## SrBeSi in P63/mmc, (10-12) surface
GGA-PBE results
surface energy σ: 0.90 J m⁻²

## CoRh3O6 in P21, (001) surface, no spin
r²SCAN results
surface energy σ: 1.45 J m⁻²

## Ti5Sn2C4 in R-3m
r²SCAN results
net spin moment: 0.00 μB per atom

## Al1 Ir1 La1 in Pnma
GGA-PBE results
calculated bandgap energy: 0.00 eV

## Al1 In1 Mg1 O4 in Imma
r2SCAN+rVV10 results
heat of formation: -2.67 eV per atom

## Ba2TeF2 in P-3m1
HSE results
calculated direct band gap: 3.07 eV

## Re/Ni1/Co2/Pt1/Pd1 at −1% strain
spin-polarised PBEsol results
workfunction: 5.39 eV
work of separation of the capping layer: 4.80 J m⁻²

## Dy1 La1 Si1 in Pnma, (0 0 1) facet
r²SCAN results
surface energy σ: 1.05 J m⁻²

## CaLaI5 in P2/m
HSE results
calculated bandgap energy: 2.59 eV

## Pd2 Pt2 S3 Se1 in P$\bar{4}$m2, (1 0 2) facet
r2SCAN+rVV10 results
surface energy σ: 0.97 J m⁻²

## full-Heusler YPd$_2$Pb
r²SCAN results
mean atomic volume: 20.0 A^3/atom
lab value: volume = 19.46 Å³/atom (diffraction)

## Te2 Tl1 Zr1 in R$\bar{3}$m, (0001) facet, different surface termination
r2SCAN+rVV10 results
surface energy σ: 0.37 J m⁻²